crystal & space group & system & theory & remark & result & observed \\
\hline
rhombohedral SnBi2CaO6 & R3 & - & HSE06 hybrid DFT & - & calculated band gap 4.22 eV & - \\
hexagonal GaInS3 & P61 & under 4.5 GPa pressure & GGA-PBEsol & - & volume 20.8 Å³ per atom & - \\
rhombohedral LuLiTe2 & R-3m & - & PET-OMAD-S+D3(BJ) (machine-learned potential) & - & lowest optical phonon at the zone centre (negative if imaginary) 92.73 cm⁻¹ & - \\
tetragonal AgAu2Sc3 & P4/mmm & - & MACE-MPA-0 (machine-learned potential) & - & bulk modulus 79 GPa & - \\
trigonal HfBaAs2O8 & P-3m1 & - & r2SCAN meta-GGA & - & volume 16.2 Å³ per atom & - \\
orthorhombic BaBF5 & Pmn21 & +1% (001) biaxial strain & PET-OMat-S+D3(BJ) (machine-learned potential) & - & energy relative to the unstrained cell 0.721 meV/atom; mean in-plane stress, positive in tension 0.811 GPa & - \\
hexagonal tungsten(IV) selenide & P-6m2 & - & DFT-LDA & doubtful & hole mass (harmonic mean over directions) 0.613 m_e & WSe2 (monolayer, P63/mmc): hole mass = 0.45 m_e (monolayer, temperature dependence of Shubnikov-de Haas oscillation amplitude) \\
Mo3Se2S2 & C2/m & - & SCAN+rVV10 & - & density of states within about 0.2 eV of the Fermi level 0.655 states/eV per atom & - \\
hexagonal tantalum disilicide & - & - & GGA-PBEsol & - & density of states within about 0.2 eV of the Fermi level 0.367 states/eV per atom & - \\
orthorhombic Al5LiIr6 & Cmmm & +0.5% [001] uniaxial strain & GGA-PBEsol & - & density of states within about 0.4 eV of the Fermi level 0.206 states/eV per atom; uniaxial stress, positive in tension 1.623 GPa & - \\
monoclinic ZnSnPb2S4 & Pm & under 8 GPa pressure & MS0 & - & electron effective mass 0.39 electron masses & - \\
rhombohedral KIBr2 & R-3m & - & HSE06 hybrid DFT & - & formation energy -1.07 eV per atom & - \\
rhombohedral BiFe2NaO6 & R3 & without spin polarization & DFT-LDA & - & calculated band gap 0.00 eV & - \\
trigonal Zn3Cd3Se5Te & P3m1 & - & LDA+U & - & hole mass (harmonic mean over directions) 0.234 m_e & - \\
triclinic C3H6Cl6Si3 & P-1 & - & HSE06+D3(BJ) & - & calculated band gap 6.65 eV & - \\
tetragonal Mg4RbPAs2 & P4/mmm & - & r2SCAN meta-GGA & - & elastic constant C13 9.12 GPa; elastic constant C33 45.20 GPa; elastic constant C44 7.12 GPa; Poisson's ratio (Hill average) 0.254; longitudinal speed of sound in a polycrystal 4.288 km/s; transverse speed of sound in a polycrystal 2.461 km/s & - \\